Computed values

* beta-manganese pyrovanadate (C2/m), +3% uniaxial strain parallel to [100]: r2SCAN (remark: doubtful) electron effective mass 1.47 m_0
* Ta4MnS8 (P63/mmc), +2.4% biaxial strain in the (0001) plane, other dimensions held: PBE average nearest-neighbor distance ⟨dNN⟩ 2.497 angstrom, distance from sulfur to the closest atom in its first coordination shell 2.471 angstrom, distance from S to its farthest first-shell neighbor 2.543 angstrom
* ordered Cs₀.₅Rb₁.₅Se₃ (Cm): GLLB-SC calculated band gap 1.67 eV
* Ru₃NbTi₂ (P4/mmm): MACE-MPA-0 (machine-learned potential) incompressibility 218 GPa
* ZrSiH₃ (Cmcm): PBE formation enthalpy -0.23 eV atom⁻¹
* MoVTa₂C₂ (P3m1): LDA (remark: doubtful: it includes the strain energy of another functional's geometry) formation enthalpy -0.47 eV atom⁻¹
* ordered Sn₀.₅Si₀.₅O₂ (F4̄3m): MACE-MPA-0 (machine-learned potential) incompressibility 101 GPa
* SnTiZr₂Te₈ (P2/m), uniaxially strained by +3% along [100], zero transverse strain: PBE+D3(BJ) electronic DOS in a window of about ±0.4 eV centered on the Fermi energy 0.426 states/eV per atom, elastic strain energy 2.900 meV/atom, applied uniaxial stress (σ > 0 for tension) 1.272 GPa
* ordered Ga₀.₅Al₀.₅P₀.₅As₀.₅ (Pmm2), -0.8% uniaxial strain parallel to [010]: PBEsol (remark: doubtful) static εr 12.5
* ordered SnSi₂.₅Ge₂.₅C (R3m), +2% uniaxial strain parallel to [0001]: GFN1-xTB (tight binding) electronic DOS in a window of about ±0.4 eV centered on the Fermi energy 0.167 states/eV per atom
* TiSnO4 (C2): SevenNet-0 (machine-learned potential) formation enthalpy -2.21 eV atom⁻¹
* ordered W₀.₂₅Mo₀.₇₅Te₂ (Pmm2), (010) plane strained biaxially by +0.8%: rev-vdW-DF2 cell volume per atom 25.7 A^3/atom
* LaYO₃ (lanthanum yttrium oxide) (C2/m), (001) plane strained biaxially by -3%: SevenNet-0 (machine-learned potential) cell volume per atom 14.7 A^3/atom
* WS₂ (tungsten disulphide), free-standing 2D crystal, biaxial in-plane strain ε = -2%: GFN1-xTB (tight binding) elastic strain energy 10.80 meV/atom, mean in-plane 2D stress (positive = tensile) -3.032 N/m
* R-Nb2O5 (C2/m): PET-MAD-S 1.6 (machine-learned potential) cell volume per atom 14.0 A^3/atom; vs experiment: volume = 14.64 Å³/atom (diffraction)
* HfZrSiO₆ (P2), under 1 GPa pressure: PBEsol unit cell dimension a 5.687 angstrom, b-axis length 6.374 angstrom, c-axis length 5.707 angstrom, crystal density 3.544 g/cc, average nearest-neighbor distance ⟨dNN⟩ 1.764 angstrom, distance from oxygen to the closest atom in its first coordination shell 1.625 angstrom
* ordered Sn₀.₃₇₅Si₀.₆₂₅ (P3m1): LAK formation enthalpy 0.28 eV atom⁻¹
* HfO2 (C2/m): r2SCAN (remark: doubtful: it includes the strain energy of another functional's geometry) formation enthalpy -3.85 eV atom⁻¹; vs experiment: HfO2 (monoclinic, P21/c): formation enthalpy = -1144 kJ/mol
* Al2NP (P3m1): r2SCAN (remark: without LO-TO splitting) highest optical phonon frequency at Γ 665 cm⁻¹
* Co6TiSiGe5 (P6mm): SevenNet-l3i5 (machine-learned potential) incompressibility 176 GPa
* ordered CrP₀.₅As₀.₅ (Pmn2₁): TPSS net spin moment 0.42 μB per atom
* Fe₃SeO₆ (R3): r2SCAN crystal density 5.106 g/cc, average nearest-neighbor distance ⟨dNN⟩ 1.881 angstrom, unit cell dimension a 5.252 angstrom, c-axis length 13.99 angstrom, Se-site bond length averaged over the 3 nearest neighbours 1.830 angstrom
* AgCo₃ (Pmmm), (001) plane strained biaxially by +3%: PBEsol cell volume per atom 12.4 A^3/atom
* TiTaGeSi3 (C222), -3% biaxial strain in the (010) plane: r2SCAN cell volume per atom 14.0 A^3/atom
* AlBP₂ (C2/m), under 8 GPa pressure: PBEsol electronic DOS in a window of about ±0.2 eV centered on the Fermi energy 0.228 states/eV per atom
* SrLi₄ (P6₃/mmc), -2.4% uniaxial strain parallel to [0001]: PBE electronic DOS in a window of about ±0.4 eV centered on the Fermi energy 0.631 states/eV per atom, elastic strain energy 1.189 meV/atom, applied uniaxial stress (σ > 0 for tension) -0.592 GPa
* Cd₆S₂SeTe₃ (Cm): PET-MAD-S 1.6 (machine-learned potential) Hill-averaged shear modulus GH 12.88 GPa, modulus of elasticity (Hill average) 35.26 GPa
* SnHfS₄ (Cmmm), (001) plane strained biaxially by -0.75%: WC electronic DOS in a window of about ±0.2 eV centered on the Fermi energy 0.100 states/eV per atom
* monoclinic lithium metazirconate (C2/c), (001) plane strained biaxially by -1.5%: MACE-MPA-0+D3(BJ) (machine-learned potential) elastic strain energy 3.512 meV/atom, average in-plane stress (σxx + σyy)/2 (tensile > 0) -3.836 GPa
* VTiSi₄ (Amm2), (010) plane strained biaxially by +2.4%: PBEsol distance from Si to its farthest first-shell neighbor 3.211 angstrom, out-of-plane strain ε⊥ for the (010) orientation -1.753 %
* ordered MgS₀.₅Te₀.₅ (P3m1), (112̄0) plane strained biaxially by +1.2%: PET-OMAD-S (machine-learned potential) lowest Γ-point phonon frequency excluding acoustic modes (imaginary reported as negative) 54.16 cm⁻¹
* Ti₂SrSnO₆ (P4mm): LAK (remark: doubtful) reciprocal of the direction-averaged inverse hole effective mass 0.771 m_0